Computed values

rhombohedral ordered Sc₀.₅Al₀.₅N [R3̄m] by optB86b-vdW => theoretical band gap Eg 0.80 eV
Ge2SbGaTe5 [P3m1], +0.8% biaxial strain in the (0001) plane by rev-vdW-DF2 => V/N 28.6 Å³/atom
Sc2AlN3 [P-3m1], +2.4% uniaxial strain along [0001] by GW (G0W0@PBEsol) => theoretical band gap Eg 1.54 eV
YCr6Ge6 [P6/mmm], +1% uniaxial strain along [0001] by DFT-PBEsol => V/N 14.0 Å³/atom
Pb3ZnS3Se [Pm] by DFT-r2SCAN => density 5.804 g/cm3, avg. NN distance rNN 2.561 angstrom, length of lattice vector a 6.252 angstrom, unit cell dimension b 4.181 angstrom, c-axis length 9.448 angstrom, angle β between the conventional lattice vectors a and c 92.92 deg
hexagonal tungsten molybdenum carbide (WMo₆C₇) [P6̄m2], +1.6% biaxial strain in the (11-20) plane by DFT-r2SCAN => V/N 10.6 Å³/atom
tetragonal Na₂La₂SbCl₅ [I4/mmm], at 8 GPa by PBE+D3 => theoretical band gap Eg 0.00 eV
trigonal ordered In₀.₅Ga₀.₅N [P3m1] by GW (G0W0@PBE) => theoretical band gap Eg 0.79 eV [experiment: In0.5Ga0.5N (alloy, wurtzite, P63mc): band gap = 1.75 eV (film, 295 K, optical absorption)]
FeIrPtNi [P2/m], on the lattice of FeCoPtNi by DFT-PBEsol => net spin moment 0.93 μB per atom
tetragonal barium aluminum titanium oxide (BaAl₂TiO₆) [P4/mmm] by DFT (LDA) => hole effective mass mh* harmonically averaged over directions 1.764 mₑ
orthorhombic perovskite BaTiO₃, -1% biaxial strain in the (010) plane by rigid-ion Morse (force field) (remark: doubtful) => V/N 12.6 Å³/atom [experiment: unstrained BaTiO3 (Amm2): volume = 12.87 Å³/atom (diffraction)]
ε-Fe2N-type W₂C by DFT-r2SCAN => density of states within about 0.2 eV of the Fermi energy 0.535 states/eV per atom
trigonal RuMoCN [P3m1] by DFT-PBE => density of states within about 0.2 eV of the Fermi energy 0.553 states/eV per atom
MoSeTe [P3m1], -0.75% biaxial strain in the (0001) plane by PBE0@PBE => theoretical smallest valence-to-conduction band gap at the same k-point 1.866 eV
monoclinic HfTi₂SiO₈ [Pm], +3% uniaxial strain along [010], other dimensions held by GLLB-SC => electron band mass 1.67 mₑ
rhombohedral W₄Mn intermetallic [R3̄m], at 4.5 GPa by DFT (LDA) => density of states within about 0.2 eV of the Fermi energy 1.113 states/eV per atom
hexagonal Mn₆SnBi intermetallic [P6̄m2], -3% biaxial strain in the (11-20) plane by DFT-PBEsol => maximum local spin moment 1.779 μB
hexagonal tantalum sulfide (TaS₂) [P6₃/mmc], on the lattice of TaSe2 by vdW-DF-C09 (remark: without LO-TO splitting) => highest phonon wavenumber at q = 0 (without LO–TO splitting) 378 cm^-1 [experiment: unstrained TaS2 (2H, P63/mmc): highest zone-centre phonon = 400 cm⁻¹ (Raman spectroscopy)]
cubic perovskite CsCaCl₃ by DFT (LDA) => V/N 28.9 Å³/atom
Sn2SiGeO8 [Cmmm], at 8 GPa by DFT-r2SCAN => electron band mass 0.27 mₑ
rhombohedral ScLaBiFeO₆ [R3], +1.5% uniaxial strain along [0001], other dimensions held by DFT-PBEsol (remark: not the ground state) => net spin moment 0.50 μB per atom
monoclinic ordered Mg₀.₂₅Cd₀.₅Zn₀.₂₅O [Pm] by PBE+D4 => hole effective mass mh* harmonically averaged over directions 0.399 mₑ
cubic cobalt nickel silicide (CoNiSi) [F4̄3m] by DFT-PBE => density of states at the Fermi energy 1.916 states/eV per atom, mean Fermi speed 1.550 10⁵ m/s, spin polarisation near the Fermi level -73.37 %, maximum local spin moment 1.382 μB
monoclinic Sr₂CrOF₆ [Cc] by PBE+U => V/N 13.8 Å³/atom